DFT results

DFT-PBE run on NbW (space group Cmme), (010) slab, 9.1 Å film finished: workfunction = 4.8 eV
PBE0@PBE run on Ca₄SiGe (space group P4/mmm), (101) slab, 4.1 Å film finished: calculated smallest valence-to-conduction band gap at the same k-point = 1.727 eV
rev-vdW-DF2 run on Ta₂O₅ (space group Pmmn), (010) slab, 19.5 Å film finished: electron affinity χ = 4.7 eV; vs measured: Ta2O5 (phase not stated): electron affinity 3.2 eV
PET-MAD-S 1.6 (machine-learned potential) run on NaLiAl₂O₄ (space group Pc), zinc at the lithium position (Zn_Li), 1 in 4 finished: ΔE_sub = 3.4 eV
PET-MAD-S 1.6 (machine-learned potential) run on rock-salt SnTe (space group Fm3̄m) finished: cell volume per atom = 33 Å^3/atom; vs measured: volume 31.45 Å³/atom (diffraction)
rev-vdW-DF2 run on 3R-MoS₂, isolated sheet, 2 layers finished: conduction-band effective mass = 0.47 mₑ
MEAM (force field) run on wurtzite AlN (space group P63mc), (10-10) surface, 13.5 Å film finished: surface energy γ = 1.6 J/m^2
DFT-PBEsol run on Co₃Ni₂Si₁₀ (space group R3̄m) finished: enthalpy of formation = -0.6 eV per atom
DFT-PBEsol run on ZnAl2Se4 (space group Ama2), As substituting for Se (next to 3 Al), 12.5% As (remark: doubtful: the moment doesn't fit the electron count, so bands are partly filled on this k-mesh) finished: total magnetic moment per cell = 0.875 Bohr magnetons, maximum local spin moment = 0.617 Bohr magnetons
PBE+D3(BJ) run on KF (space group Fm-3m), (110) surface, 5.6 Å film finished: calculated smallest valence-to-conduction band gap at the same k-point = 4.370 eV; vs measured: bulk KF (Fm-3m): band gap 10.8 eV
DFT (LDA) run on RuIr (space group C2/m) finished: calculated band-gap energy = 0.0 eV
DFT-HSE06 run on Hf₂TiS₃Se₃ (space group Cm), isolated sheet, 1 layer finished: ionization potential = 6.1 eV
DFT-PBE run on Ga₄AlSb₅ (space group Imm2) finished: cell volume per atom = 30 Å^3/atom
r2SCAN+D3(BJ) run on In₃GaTe₂Se₂ (space group P3m1), antimony at the tellurium position (Sb_Te) (site 1 of 2), 1 in 8 finished: ΔE_sub = 1.5 eV
DFT-PBE run on rock-salt BaSe (space group Fm3̄m), (110) slab, 18.9 Å film finished: surface energy γ = 0.6 J/m^2
DFT-PBE run on Ni₂GeSi (space group P2₁/m), (010) slab, 3.4 Å film finished: surface energy γ = 1.4 J/m^2